DFT results

| Compound | Symmetry | System | Method | Remark | Result | expt. |
|---|---|---|---|---|---|---|
| Cd2CrO4 | No. 139 | at 10 GPa | GGA-PBE | - | magnetic moment 0.3 μB per atom | - |
| H2KLiS2 | No. 115 | at 8 GPa | r²SCAN | - | hole mass (harmonic mean over directions) 1.561 m_e | - |
| GeS4Sb2 | - | sheet | MS2 | doubtful | ionization energy 5.1 eV | - |
| Ba2FeO6V | No. 25 | -2.4% uniaxial strain along [100] | LDA | - | density of states within about 0.2 eV of the Fermi level 0.245 states/eV per atom; spin polarisation near the Fermi level -44.48 %; largest spin moment on one atom 3.154 μB | - |
| O6PbRu2Sr | No. 38 | +2.4% biaxial strain in the (001) plane | GGA-PBEsol | - | longest distance from Ru to its first shell of neighbours 2.060 Å; strain normal to the (001) plane -2.433 % | - |
| wurtzite GaN | P63mc | +3% biaxial strain in the (0001) plane | Tersoff (force field) | - | energy relative to the unstrained cell 25.77 meV/atom; mean in-plane stress, positive in tension 11.66 GPa | - |
| Bi4La3Ni3 | No. 220 | - | GGA-PBE | - | formation energy -0.6 eV per atom | - |
| hexagonal lanthanum oxysulfide | - | +2.4% uniaxial strain along [0001], other dimensions held | GGA-PBEsol | - | calculated smallest direct gap 2.989 eV | - |
| Ag3V | No. 221 | +1% uniaxial strain along [111] | MACE-MPA-0 (machine-learned potential) | - | volume 18 Å³ per atom | - |
| Al2As3Ga2Sb | No. 38 | -0.75% uniaxial strain along [010] | GFN1-xTB (tight binding) | - | volume 24 Å³ per atom | - |
| tantalum(V) oxide (Ta2O5) | No. 59 | - | GGA-PBE | - | energy relative to the I4/mmm structure -110.0 meV/atom | - |
| altaite (lead(II) telluride) | - | - | GW (G0W0@PBE) | - | calculated band gap 1.1 eV | band gap 0.19 eV (rock salt, 4 K, earlier experiment) |
| HgMgSeTe | No. 160 | - | GGA-PBE | doubtful: the gap is so narrow that the bands may be inverted | hole mass (harmonic mean over directions) 0.077 m_e | - |
| HfN3Zr2 | No. 139 | +1% biaxial strain in the (100) plane | GGA-PBE | doubtful: the k-mesh, or the interpolation on it, may be too coarse | density of states within about 0.2 eV of the Fermi level 0.306 states/eV per atom | - |
| ordered Rb0.5K0.5Cl | No. 123 | +0.5% uniaxial strain along [100] | GGA-PBE | - | static dielectric constant 6 | - |
| aluminum trichloride (AlCl3) | No. 12 | +1.5% biaxial strain in the (001) plane | GW (G0W0@PBEsol) | - | calculated smallest direct gap 7.830 eV | - |
| In2Ga4P5As | Cm | - | PBE+D3(BJ) | - | calculated band gap 0.6 eV | - |
| F6Fe2LiNa | No. 38 | +0.5% uniaxial strain along [100] | PBEsol+U | - | largest spin moment on one atom 3.754 μB | - |
| AlB2N3 | No. 63 | at 4 GPa | HSE06@PBE | - | calculated band gap 4.1 eV | - |
| CoMo6Pt | No. 200 | - | GGA-PBE | - | density of states within about 0.2 eV of the Fermi level 1.104 states/eV per atom; spin polarisation near the Fermi level -21.90 %; largest spin moment on one atom 1.167 μB | - |
| YScBN3 | Imm2 | - | MACE-MPA-0 (machine-learned potential) | without LO-TO splitting | highest zone-center phonon 692 cm⁻¹ | - |
| ordered ZnS0.5Se0.5 | No. 156 | -3% biaxial strain in the (0001) plane | PBE+D3 | - | hole mass (harmonic mean over directions) 0.322 m_e | - |
| SnPtS4 | P-3m1 | - | r²SCAN+rVV10 | - | electron effective mass 0.45 electron masses | - |
| lanthanum tantalate (LaTaO4) | No. 115 | - | AM05 | - | calculated smallest direct gap 2.541 eV | - |
| AlNb3 | No. 225 | - | PET-MAD-S 1.6 (machine-learned potential) | - | lowest optical phonon at the zone centre (negative if imaginary) 131.1 cm⁻¹ | - |
| AlHfN3Ta | No. 156 | - | LDA | - | density of states within about 0.2 eV of the Fermi level 0.192 states/eV per atom | - |
| MoS3TeW | No. 156 | +3% biaxial strain in the (0001) plane | PBE0@PBE | - | calculated band gap 1.1 eV | - |
| AlO3Sc | No. 156 | - | LDA | doubtful | hole mass (harmonic mean over directions) 9.238 m_e | - |
| tetrairon nitride (Fe4N) | No. 221 | - | GGA-PBEsol | - | magnetic moment 1.6 μB per atom | saturation moment per atom 1.8 μB |
| rock-salt SrS | Fm-3m | - | GGA-PBEsol | - | electron effective mass 0.40 electron masses | - |
| zirconium orthosilicate (ZrSiO4) | No. 65 | at 3 GPa | PET-OMAD-S (machine-learned potential) | - | volume 10 Å³ per atom | ZrSiO4 (I41/amd) at ambient pressure: volume 10.91 Å³/atom (diffraction) |
| Bi4P | No. 139 | - | GGA-PBE | doubtful: the k-mesh, or the interpolation on it, may be too coarse | density of states within about 0.2 eV of the Fermi level 0.589 states/eV per atom | - |